Simulation summary

When InGaZnO4 (R3m) (+1% biaxial strain in the (0001) plane) is calculated with PBE, the hole mass (harmonic mean over directions) is 1.101 m_e.
When rhombohedral Ge₇Si₃ (R3m) (+1.5% (0001) biaxial strain) is calculated with Tersoff (force field), the energy relative to the unstrained cell is 5.861 meV/atom and the mean in-plane stress, positive in tension is 2.785 GPa.
We ran MS2 on monoclinic AgBi₂S₃Br (P2₁/m) (+2.4% axial strain along [100] at fixed cross-section) and found that its theoretical smallest direct gap is 1.391 eV.
We ran LDA on orthorhombic HfGeO₄ (Cmmm) and found that its volume is 10.7 Å³ per atom. Experimentally, HfGeO4 (I41/a) has a volume of 10.34 Å³/atom (diffraction).
When tetragonal Ti₂Ru₄AgAl₃ (P4mm) is calculated with PBEsol, the volume is 14.2 Å³ per atom.
We ran PBEsol on tetragonal La₂RuAlO₆ (P4/mmm) and found that its formation energy is -2.73 eV per atom.
We ran PBE on orthorhombic AuTe₂I (Pmma) (+1.2% (001) biaxial strain) and found that its energy relative to the unstrained cell is 1.704 meV/atom and its mean in-plane stress, positive in tension is 0.674 GPa.
When rhombohedral GaP (R3̄m) is calculated with PBE+D4, the hole mass (harmonic mean over directions) is 0.218 m_e. Measurements on GaP (F-43m) find a hole mass of 0.6 m_e (weighted average).
When SnSi3C4 (P3m1) (-3% biaxial strain in the (0001) plane) is calculated with LAK, the volume is 11.2 Å³ per atom.
When orthorhombic PbMg₂SeTe₂ (Imm2) (+2% axial strain along [010] at fixed cross-section) is calculated with SCAN, the energy relative to the unstrained cell is 2.149 meV/atom and the uniaxial stress, positive in tension is 1.007 GPa.
When GaInAsSb (Pmm2) (+2.25% shear strain between [100] and [010]) is calculated with PET-OMat-S (machine-learned potential), the energy relative to the unstrained cell is 0.855 meV/atom and the shear stress is 0.393 GPa.
When BeIn2SiC2 (P-6m2) is calculated with rev-vdW-DF2, the volume is 16.3 Å³ per atom.
When cubic Ti₃Mo (Fm3̄m) is calculated with LDA (VWN), the density of states within about 0.2 eV of the Fermi level is 2.204 states/eV per atom, the mean Fermi velocity is 2.863 10⁵ m/s and the largest spin moment on one atom is 0.000 μB.
When NaMgF3 (Pm-3m) is calculated with PBEsol, the formation energy is -3.19 eV per atom. In the lab, NaMgF3 (Pnma) shows a formation enthalpy of -1702 kJ/mol (powder, 298 K, precipitation calorimetry).
When TiTaSiGe (Pmmm) (-1% biaxial strain in the (001) plane) is calculated with r²SCAN, the lattice constant a is 3.563 Å, the lattice constant b is 4.601 Å, the lattice constant c is 7.590 Å, the density is 8.795 g/cm³, the mean distance to the nearest neighbour is 2.589 Å and the shortest distance from Ta to its first shell of neighbours is 2.628 Å.
When trigonal TiMoC (P3m1) is calculated with PBE, the density of states within about 0.2 eV of the Fermi level is 0.631 states/eV per atom and the mean Fermi velocity is 1.995 10⁵ m/s.
We ran PBE on orthorhombic Ba₂TiPbO₆ (Amm2) and found that its mean electron effective mass is 0.80 electron masses.
When orthorhombic In₆P₅As (C222) (+1.2% (001) biaxial strain) is calculated with GFN1-xTB (tight binding), the volume is 27.1 Å³ per atom.
We ran PBE on tetragonal Mn₂PdZn (P4/mmm) (remark: not the ground state) and found that its density is 7.970 g/cm³, its mean distance to the nearest neighbour is 2.661 Å, its lattice constant a is 3.103 Å, its lattice constant c is 6.095 Å and its mean distance from the Pd site to its 14 nearest neighbours is 2.860 Å.
When tetragonal PbTiO₃ (P4mm) is calculated with PBE (remark: doubtful: it relaxed to a cell whose proportions differ from the given one's by over 8%), the mean electron effective mass is 0.96 electron masses.
We ran GFN1-xTB (tight binding) on trigonal Nb₄SSe₇ (P3m1) and found that its volume is 17.3 Å³ per atom.
We ran PBEsol on monoclinic Hf₃GeO₈ (Cm) and found that its volume is 13.0 Å³ per atom.
We ran SevenNet-l3i5 (machine-learned potential) on 2H-MoTe2 (P63/mmc) (remark: doubtful: it includes the strain energy of another functional's geometry) and found that its formation energy is -0.30 eV per atom. When MoTe2 (P21/m) is measured, the formation enthalpy is -84 kJ/mol (powder, 298.15 K, quoted from O'Hare and Hope).
We ran PBEsol on tetragonal Cs₂FBr (P4/mbm) and found that its theoretical smallest direct gap is 3.992 eV.